Calculated properties

## MnOsSi₄ (P4/mmm)
optB86b-vdW results
density of states within about 0.2 eV of the Fermi level: 0.404 states/eV per atom

## Cu2ZrP2 (P-3m1), +1.5% uniaxial strain along [0001]
r2SCAN+SOC results
density of states within about 0.2 eV of the Fermi level: 0.132 states/eV per atom
energy relative to the unstrained cell: 2.172 meV/atom
uniaxial stress, positive in tension: 2.921 GPa

## Zr₄RuPd (P4/mmm)
r²SCAN results
density of states within about 0.2 eV of the Fermi level: 0.768 states/eV per atom

## ZnCo3Al2 (P4/mmm)
HSE06 results
density of states within about 0.2 eV of the Fermi level: 0.205 states/eV per atom

## MgCu (Cmcm)
PBEsol results
density of states within about 0.2 eV of the Fermi level: 0.337 states/eV per atom
mean Fermi velocity: 9.371 10⁵ m/s
Drude plasma energy (mean over directions): 7.679 eV
resistivity times mean free path, ρλ (mean over directions): 8.815 10⁻¹⁶ Ω m²

## In2Al2N3P (P3m1)
LDA results
density of states within about 0.2 eV of the Fermi level: 0.222 states/eV per atom

## SnAgIn (P4/nmm)
r²SCAN results
density of states within about 0.2 eV of the Fermi level: 0.331 states/eV per atom
Drude plasma energy (mean over directions): 7.016 eV
Drude plasma energy (in the basal plane): 7.857 eV
Drude plasma energy (along c): 4.918 eV
resistivity times mean free path, ρλ (mean over directions): 12.24 10⁻¹⁶ Ω m²
resistivity times mean free path, ρλ (in the basal plane): 9.832 10⁻¹⁶ Ω m²

## Hf₂RuCu (Fm-3m), uniaxial [110] strain of -0.8%
r2SCAN+SOC results
density of states within about 0.2 eV of the Fermi level: 0.651 states/eV per atom
mean Fermi velocity: 3.673 10⁵ m/s
energy relative to the unstrained cell: 0.484 meV/atom
uniaxial stress, positive in tension: -1.200 GPa

## MgYScAl (F-43m)
rSCAN results
density of states within about 0.2 eV of the Fermi level: 0.593 states/eV per atom
mean Fermi velocity: 3.550 10⁵ m/s

## PtMnTe4 (P2/m)
rVV10 results
remark: not the ground state
density of states within about 0.2 eV of the Fermi level: 0.557 states/eV per atom
spin polarisation near the Fermi level: -13.69 %
shear modulus (Hill average): 21.06 GPa
Young's modulus (Hill average): 53.97 GPa
largest spin moment on one atom: 3.101 μB
Poisson's ratio (Hill average): 0.281

## NiPd₂Zn (Fm-3m)
mBEEF results
density of states within about 0.2 eV of the Fermi level: 0.810 states/eV per atom
mean Fermi velocity: 2.422 10⁵ m/s
spin polarisation near the Fermi level: -79.88 %
largest spin moment on one atom: 0.890 μB

## WC-type ZrS (P-6m2), +2% biaxial strain in the (10-10) plane
GFN1-xTB (tight binding) results
density of states within about 0.2 eV of the Fermi level: 1.533 states/eV per atom
mean Fermi velocity: 0.627 10⁵ m/s
energy relative to the unstrained cell: 6.274 meV/atom
mean in-plane stress, positive in tension: 2.307 GPa

## L10 NiFe (P4/mmm), uniaxial [100] strain of -3%
WC results
density of states within about 0.2 eV of the Fermi level: 0.653 states/eV per atom
mean Fermi velocity: 4.429 10⁵ m/s
spin polarisation near the Fermi level: -30.00 %
largest spin moment on one atom: 2.575 μB
measured: unstrained NiFe (alloy, Fm-3m): ordered moment = 2.6 μB (for Fe, neutron diffuse scattering)

## Ir₂B (P6₃/mmc)
PBEsol results
density of states within about 0.2 eV of the Fermi level: 0.644 states/eV per atom
Drude plasma energy (mean over directions): 7.563 eV
Drude plasma energy (in the basal plane): 8.146 eV
Drude plasma energy (along c): 6.236 eV
resistivity times mean free path, ρλ (mean over directions): 5.966 10⁻¹⁶ Ω m²
resistivity times mean free path, ρλ (in the basal plane): 5.283 10⁻¹⁶ Ω m²

## Hf2C (P42/mnm)
LDA results
density of states within about 0.2 eV of the Fermi level: 0.609 states/eV per atom

## CaPdCu₄ (F-43m), in the unit cell of CaPdAg₄
rSCAN results
density of states within about 0.2 eV of the Fermi level: 0.340 states/eV per atom

## lithium monosilicide (P3m1)
LDA results
density of states within about 0.2 eV of the Fermi level: 0.119 states/eV per atom

## Ag3Pt (I4/mmm)
rMS-RPBEl results
density of states within about 0.2 eV of the Fermi level: 0.300 states/eV per atom
mean Fermi velocity: 8.948 10⁵ m/s

## In₃NAs₂ (P3m1), (10-10)-plane biaxial strain: +1%
LDA results
density of states within about 0.2 eV of the Fermi level: 0.136 states/eV per atom
energy relative to the unstrained cell: 1.656 meV/atom
mean in-plane stress, positive in tension: 1.164 GPa

## LaYGaSi (Amm2)
LDA results
density of states within about 0.2 eV of the Fermi level: 0.801 states/eV per atom
mean Fermi velocity: 2.593 10⁵ m/s

## La₂AsSe (P4/mmm)
HSE06 results
density of states within about 0.2 eV of the Fermi level: 0.296 states/eV per atom
mean Fermi velocity: 8.363 10⁵ m/s
shear modulus (Hill average): 43.15 GPa
Young's modulus (Hill average): 108.3 GPa
elastic constant C11: 127.2 GPa
elastic constant C12: 70.07 GPa

## AlNb₂GaSb₂ (P-4m2)
MS2 results
density of states within about 0.2 eV of the Fermi level: 0.498 states/eV per atom

## Sr2CuIn3 (Cm)
r2SCAN+SOC results
density of states within about 0.2 eV of the Fermi level: 0.520 states/eV per atom

## TiTaW₂ (F-43m)
HSE06 results
density of states within about 0.2 eV of the Fermi level: 0.914 states/eV per atom
mean Fermi velocity: 6.159 10⁵ m/s

## ZrWCoSi₂ (I-4m2), (110)-plane biaxial strain: +3%
PBEsol results
density of states within about 0.2 eV of the Fermi level: 0.879 states/eV per atom
spin polarisation near the Fermi level: -30.48 %
largest spin moment on one atom: 0.991 μB
energy relative to the unstrained cell: 28.28 meV/atom
mean in-plane stress, positive in tension: 9.725 GPa

## Zr₃Te₅Se (R3), in the unit cell of Pt₃Te₅Se
r2SCAN+D3(BJ) results
density of states within about 0.2 eV of the Fermi level: 0.318 states/eV per atom

## Ti₂PdTe₃Se₃ (R3), in the unit cell of PdPt₂Te₃Se₃
revTPSS results
density of states within about 0.2 eV of the Fermi level: 0.611 states/eV per atom

## HfCoNiSi₂ (I-4m2)
rVV10 results
density of states within about 0.2 eV of the Fermi level: 0.578 states/eV per atom
spin polarisation near the Fermi level: 2.90 %
largest spin moment on one atom: 0.537 μB

## L12 TiPd₃
SCAN results
density of states within about 0.2 eV of the Fermi level: 0.433 states/eV per atom
mean Fermi velocity: 2.402 10⁵ m/s

## Ta₃Nb₂ (R-3m), in the unit cell of Ta₃Mo₂
SCAN results
density of states within about 0.2 eV of the Fermi level: 1.222 states/eV per atom

## TaW3Mo4 (Pmmm), +1.5% biaxial strain in the (100) plane
PBEsol results
density of states within about 0.2 eV of the Fermi level: 0.551 states/eV per atom
mean in-plane stress, positive in tension: 7.979 GPa

## Pt₂CuGe (Cmmm)
HSE06 results
density of states within about 0.2 eV of the Fermi level: 0.316 states/eV per atom
mean Fermi velocity: 6.528 10⁵ m/s